Comparing methods with experiment: Debye temperature

### GdCu2 (Imma)
| source | value | notes |
|---|---|---|
| experiment | 198 K | polycrystal, calorimetric |
| r2SCAN | 197 K | calculated |

### type-I clathrate Ba4Cu3Si20
| source | value | notes |
|---|---|---|
| experiment | 300 K | type-I clathrate, electrical resistivity |
| r2SCAN | 408 K | calculated |

### bridgmanite (MgSiO3) (Pnma)
| source | value | notes |
|---|---|---|
| experiment | 1094 K | perovskite, from elastic constants, from room-temperature mean sound velocity |
| experiment | 1080 K | 300 K, from elastic constants, from Brillouin sound velocities of Yeganeh-Haeri |
| PBEsol | 1047 K | calculated |
| rigid-ion Morse (force field) | 908.9 K | calculated |
| r2SCAN | 1077 K | calculated |

### La3Ru4Sn13 (Pm-3n)
| source | value | notes |
|---|---|---|
| experiment | 150 K | polycrystal, calorimetric, T³ term of low-temperature specific heat |
| r2SCAN | 257 K | calculated |

### TiIrGe (Pnma)
| source | value | notes |
|---|---|---|
| experiment | 399 K | polycrystal, calorimetric, T^3 term of low-temperature specific heat |
| PBEsol | 363.5 K | calculated |
| MACE-MPA-0 (machine-learned potential) | 295.5 K | calculated |
| r2SCAN | 361 K | calculated |

### AuCu3-type YSn3
| source | value | notes |
|---|---|---|
| experiment | 210 K | calorimetric |
| r2SCAN | 179.9 K | calculated |
| PET-OMat-S (machine-learned potential) | 168.4 K | calculated |
| PET-MAD-S 1.6 (machine-learned potential) | 134.3 K | calculated |

### rock-salt ScN (Fm-3m)
| source | value | notes |
|---|---|---|
| experiment | 721 K | - |
| PBE | 880.3 K | calculated |
| LDA | 926.6 K | calculated |
| PBE+SOC | 880.6 K | calculated |

### LuCoGa5 (P4/mmm)
| source | value | notes |
|---|---|---|
| experiment | 344 K | calorimetric, T^3 term of heat capacity from earlier work |
| r2SCAN | 350 K | calculated |

### Ca2CuO3 (Immm)
| source | value | notes |
|---|---|---|
| experiment | 513 K | polycrystal, calorimetric, heat capacity fit |
| experiment | 521 K | single crystal, calorimetric, heat capacity |
| HSE06 | 574 K | calculated |
| PBE | 529 K | calculated |
| LDA | 586 K | calculated |

### scheelite CaWO4
| source | value | notes |
|---|---|---|
| experiment | 348.1 K | tetragonal, 295 K, from elastic constants, Hill average of single-crystal elastic constants |
| PBE0 | 344 K | calculated |
| r2SCAN | 353.1 K | calculated |
| HSE06 | 342 K | calculated |

### cubic perovskite KMgF3 (Pm-3m)
| source | value | notes |
|---|---|---|
| experiment | 557 K | perovskite, single crystal, 298 K, from elastic constants, from Hill average velocities, ultrasonic pulse |
| SevenNet-0 (machine-learned potential) | 528.5 K | calculated |
| PBE | 527.6 K | calculated |

### α-Sc
| source | value | notes |
|---|---|---|
| experiment | 360 K | compiled low-temperature limit |
| experiment | 359 K | low temperature |
| experiment | 345.3 K | α, hcp, at 0 K |
| PBE0 | 431 K | calculated |
| PBE | 368 K | calculated |
| PBEsol | 380.3 K | calculated |